DFT results

Compound  Space group  Case  lab value  Theory  Remark  Result
SrRhGe₃  I4mm  neutral strontium-site vacancy, relative to the pure elements, supercell of 25 atoms  -  DFT-r2SCAN  -  ΔEf 3.94 eV
Sc₆PAs₅ (010) surface  C2/m  17.1-Å-thick slab  -  DFT-r2SCAN  -  E_vac − EF 4.32 eV
Mg₂Cd₃S₄Se (11-20) surface  R3m  8.2-Å-thick slab  -  DFT (LDA)  -  E_vac − E_VBM 6.05 eV
InAl₃PAs₃ (11-20) surface  P3m1  6.1-Å-thick slab  -  HISS  -  E_vac − E_VBM 6.09 eV
Nb₂Co₅Ir  I4/mmm  -  -  DFT-PBEsol  -  formation energy -0.26 eV atom⁻¹
Sc₇Sn₂Te₂  Imm2  -  -  DFT-PBEsol  -  formation energy -0.78 eV atom⁻¹
In₄Sn₃O₁₂  P1  magnesium-on-indium substitution (site 3 of 4), 1/8 substitution  In4Sn3O12 (alloy, R-3): optical gap = 3.8 eV (film, UV absorption edge)  DFT-HSE06  -  theoretical largest energy gap near the Fermi level 1.901 eV; theoretical energy gap between occupied and unoccupied states 1.901 eV; total magnetization of the cell 1 μ_B; largest atomic spin magnetic moment 0.507 μ_B
ScSbO₄ (001) surface  P2₁/c  5.3-Å-thick slab  -  DFT-HSE06  -  E_vac − E_VBM 7.99 eV
Pt (110) surface  I4/mmm  21.3-Å-thick slab  -  r²SCAN+SOC  -  DOS within ~0.2 eV of EF 1.131 states/eV per atom
V₄W₄Sn  Imm2  -  -  DFT-PBEsol  -  formation energy 0.04 eV atom⁻¹
Cu₂ZnAsS₄  I-42m  tellurium-on-sulfur substitution, 1/16 substitution  -  DFT-PBEsol  -  substitution energy E_sub 0.81 eV
SrMg₂Pd  Cmcm  lanthanum-on-strontium substitution, 1/8 substitution  -  DFT-r2SCAN  -  DOS within ~0.4 eV of EF 0.543 states/eV per atom
Mg5Ni  P-62m  Pt substituting for Ni, 1 in 6  -  PBEsol+SOC  -  DOS within ~0.4 eV of EF 0.427 states/eV per atom
Mg3Rh2PdIn3  P-62m  Cu substituting for Rh, 1 in 6  -  r²SCAN+rVV10  -  DOS within ~0.4 eV of EF 0.405 states/eV per atom
MgZrPtAg (110) surface  F-43m  4.6-Å-thick slab  -  DFT-r2SCAN  -  ⟨dNN⟩ 2.748 Å; geometric slab thickness excluding atomic radii 3.425 Å; shortest interatomic contact 2.576 Å
ScNiP (001) surface  Pnma  7.0-Å-thick slab  -  DFT-HSE06  doubtful: it includes the strain energy of another functional's geometry  E_surf 2.14 J m-2
LaSnO (100) surface  P4/nmm  4.0-Å-thick slab  -  DFT-PBEsol  -  E_surf 0.76 J m-2
LaCoPoO₆ (11-20) surface  P312  10.4-Å-thick slab  -  optPBE-vdW  -  net spin moment 0.11 μB/atom
RbTlS  P3m1  tellurium-on-sulfur substitution, 1/9 substitution  -  DFT-r2SCAN  -  substitution energy E_sub 0.14 eV
Nb₂TiSnS₄Se₄  C2/m  -  -  DFT-r2SCAN  -  DOS within ~0.4 eV of EF 0.365 states/eV per atom
HfAuAl (11-20) surface  P-6m2  6.6-Å-thick slab  -  PET-OMat-S (machine-learned potential)  -  E_surf 1.57 J m-2
MoIr₈ (100) surface  I4/mmm  12.2-Å-thick slab  -  DFT-PBEsol  -  E_surf 3.44 J m-2
IrPtGe  F-43m  neutral germanium antisite on the platinum site, relative to the pure elements, supercell of 24 atoms  -  vdW-DF3-opt1  doubtful  ΔEf 1.67 eV
rock-salt NpSb  -  -  -  DFT-HSE06  -  net spin moment 1.94 μB/atom
TaTiWMo5  P42/mmc  -  -  optB88-vdW  -  DOS within ~0.4 eV of EF 0.660 states/eV per atom
Pb7S2Se2Te3  C2/m  neutral Te-on-Se antisite, 42-atom cell, from the pure elements  -  DFT-PBEsol  -  ΔEf 0.43 eV
Sc₃SiC  Pm-3m  -  -  DFT-r2SCAN  -  lattice parameter along the a axis 4.419 Å
SrNi₂V₂O₈  R-3  -  -  DFT-PBEsol  -  largest atomic spin magnetic moment 1.362 μ_B
AgBO2  I-42d  (110) surface, 11.5 Å film  -  DFT-PBEsol  -  E_vac − E_VBM 5.82 eV
Sc₅Te₃  P-31m  lutetium-on-scandium substitution (5-fold site), 1/30 substitution  -  TM  -  DOS within ~0.4 eV of EF 0.861 states/eV per atom
Al2SnWO8  Cm  -  -  r²SCAN0  -  theoretical largest energy gap near the Fermi level 4.468 eV; theoretical energy gap between occupied and unoccupied states 4.468 eV
Ag₂TlAsS₄ (100) surface  I222  10.0-Å-thick slab  -  WC  doubtful: the cells may differ in a second way, such as a distortion that only some of them made, so their differences needn't come from the stated change  CBM depth below vacuum 4.16 eV